formula  space group  system  functional  result  lab value
Ba4Fe4O11  P1  -  r²SCAN+U  net magnetization 0.14 Bohr magnetons per atom  -
Ti3Co5  Cmmm  -  r2SCAN  compression modulus 172 GPa  -
KIO4  I4_1/a  -  r2SCAN  compression modulus 26 GPa  -
PdSn4  Ccce  -  r2SCAN  formation energy per atom -0.15 eV per atom  formation enthalpy = -135 kJ/mol
V7W2Mo2  C2/m  -  r2SCAN  volumetric mass density 9.77 g/cm3; E_hull (compound itself excluded from the hull) 5 meV/atom; cohesion energy 5.53 eV per atom; D(E_F) 0.97 per eV per atom  -
DyFeAl4  Pmma  -  r2SCAN  formation energy per atom -0.40 eV per atom  -
Ti3Te4(11-20)  P6_3/m  -  r2SCAN  work function 4.70 eV  -
Bi2SeS2  Pnma  -  rev-vdW-DF2  formation energy per atom -0.39 eV per atom  -
Li4Ti9O20  I41/a  -  r²SCAN+U  theoretical minimum direct band gap 3.80 eV  -
chalcopyrite ZnGeP2(110)  I-42d  -  r2SCAN  specific surface energy 0.89 J/m²  -
Tl2BaTe2  R-3m  -  derived from the RPA on the volume (on r²SCAN's orbitals)  theoretical density from the RPA equilibrium volume 6.887 g/cm3  -
M23C6-type Mo2Cr21C6  -  spin-unpolarized  r2SCAN  volumetric mass density 7.63 g/cm3; cohesion energy 4.39 eV per atom; D(E_F) 0.648 per eV per atom  -
Ba3Fe2O6  I4/mmm  -  r²SCAN+U  net magnetization 0.00 Bohr magnetons per atom  -
MoSi2-type Ti2Zn  -  -  the RPA on formation and cohesion (on r²SCAN's orbitals)  E_coh (RPA) 3.61 eV per atom  -
hexagonal Mg3BN3  -  -  diffusion Monte Carlo on cohesion (with LDA's fixed nodes, against r²SCAN+rVV10)  diffusion Monte Carlo correction to the cohesive energy -0.15 eV per atom  -
Ag2CdSiTeS3  Cm  -  r2SCAN  formation energy per atom -0.46 eV per atom  -